Calculated properties

r2SCAN predicts that Ca4MgSi2N6 (Fddd) has a heat of formation of -1.3 eV/atom. r2SCAN gives NbNiAs (Pnma) a heat of formation of -0.6 eV/atom. r2SCAN+rVV10 gives orthorhombic K2NaGaAs2 (Ibam) a heat of formation of -0.6 eV/atom. r2SCAN predicts that γ-zinc phosphate has a heat of formation of -2.1 eV/atom. In experiments on Zn3(PO4)2 (phase not stated), the formation enthalpy is -2899.5 kJ/mol (298 K). r2SCAN gives cubic lithium aluminum nitride (Ia-3) a heat of formation of -1.0 eV/atom. When it is measured, the formation enthalpy is -568 kJ/mol (298 K, calorimetry). r2SCAN+rVV10 gives Ga2S3 (I41md) a heat of formation of -0.8 eV/atom. In experiments on Ga2S3 (Cc), the formation enthalpy is -516 kJ/mol, or -1.07 eV/atom (298 K, thermochemical tables). r2SCAN+rVV10 gives monoclinic aluminum chloride (C2/m) a heat of formation of -1.9 eV/atom. When it is measured, the formation enthalpy is -704.2 kJ/mol (298.15 K). r2SCAN+U gives rhombohedral ZnMoO2 (R-3m) a heat of formation of -1.4 eV/atom. r2SCAN+U predicts that Ba2FeScO6 (Fm-3m) has a heat of formation of -2.7 eV/atom. r2SCAN+U gives monoclinic Co(BF4)F (C2/c) a heat of formation of -2.8 eV/atom. r2SCAN+rVV10 gives Na2CdSnS4 (I-4) a heat of formation of -0.9 eV/atom. r2SCAN predicts that tetragonal SrAgInF6 (P42nm) has a heat of formation of -2.9 eV/atom. r2SCAN gives tetragonal Ba4Sn3O10 (I4/mmm) a heat of formation of -2.5 eV/atom. r2SCAN predicts that rhombohedral RbHoO2 (R-3m) has a heat of formation of -3.0 eV/atom. r2SCAN predicts that matteuccite (NaHSO4·H2O) has a heat of formation of -1.4 eV/atom. Experimentally, it has a formation enthalpy of -1421.7 kJ/mol for NaHSO4(H2O), or -1.4735 eV/atom (298.15 K). r2SCAN predicts that AgCuHgSnS4 (I-4) has a heat of formation of -0.3 eV/atom. r2SCAN gives scheelite-type YVO4 (I41/a) a heat of formation of -3.3 eV/atom. r2SCAN+rVV10 gives monoclinic In2ThBr6 (C2/c) a heat of formation of -1.4 eV/atom. r2SCAN predicts that monoclinic AgPdO2 (P2/m) has a heat of formation of -0.4 eV/atom. r2SCAN gives monoclinic AgGeSiP3 (Cm) a heat of formation of -0.1 eV/atom. r2SCAN predicts that TbCoC (P42/mmc) has a heat of formation of -0.4 eV/atom. r2SCAN predicts that triclinic ZnGa2SeS3 (P1) has a heat of formation of -0.9 eV/atom. r2SCAN+U predicts that rhombohedral Cs4CdNi3F12 (R-3m) has a heat of formation of -2.7 eV/atom. r2SCAN+rVV10 gives trigonal uranium(IV) phosphite (P-3m1) a heat of formation of -2.3 eV/atom.